Calculated properties

SrAlSn (space group No. 187) by DFT (r2SCAN) => volume 29.3 Å³/atom
Pd2ZnAl (space group No. 123) by LAK => volume 14.9 Å³/atom
L12 Pt3Ag, +1.6% [001] uniaxial strain by rVV10 => volume 16.5 Å³/atom; vs measured: unstrained Pt3Ag (Pm-3m): volume = 14.83 Å³/atom (diffraction)
HfSe2 (space group No. 29) by DFT-LDA => volume 21.8 Å³/atom